DFT results

Compound & Space group & System & Theory & Remark & Result & observed \\
\hline
B2 ruthenium aluminide & - & [001], [110] shear strain component = +1.5% & HSEsol & - & density of states within about 0.2 eV of the Fermi level 0.611 states/eV per atom; mean Fermi velocity 6.910 10⁵ m/s; energy relative to the unstrained cell 1.271 meV/atom; shear stress 2.109 GPa & - \\
LaPt2Sn & R-3m & on the lattice of LaPt2Ga & GGA-PBEsol & - & resistivity at 300 K 21.1 μΩ cm & - \\
Ta₃W₂Mo & P4/mmm & - & GGA-PBEsol & - & lowest optical phonon at the zone centre (negative if imaginary) 69.82 cm⁻¹; resistivity from phonons at 300 K (in the basal plane) 5.098 μΩ cm; resistivity from phonons at 300 K (along c) 6.137 μΩ cm; electron-phonon coupling constant λ 0.325; electrons' mean free path at 300 K 14.19 nm & - \\
CsK4F5 & C2/m & - & r2SCAN+D3(BJ) & doubtful: it includes the strain energy of another functional's geometry & formation energy -2.94 eV per atom & - \\
Zr₂NbCo₂ & Immm & +3.6% isotropic strain within the (001) plane & GGA-PBEsol & - & lowest optical phonon at the zone centre (negative if imaginary) 126.5 cm⁻¹ & - \\
NbMo5 & Cmmm & - & GGA-PBEsol & without LO-TO splitting & highest zone-center phonon frequency 272 cm⁻¹ & - \\
Ta₂CoRu₅ & I4/mmm & under 3 GPa pressure & r2SCAN+SOC & - & density of states within about 0.2 eV of the Fermi level 1.037 states/eV per atom & - \\
CuHf₂Sb₃ & P-4m2 & - & GGA-PBEsol & - & volume 21.0 Å³ per atom & volume 22.03 Å³/atom (diffraction) \\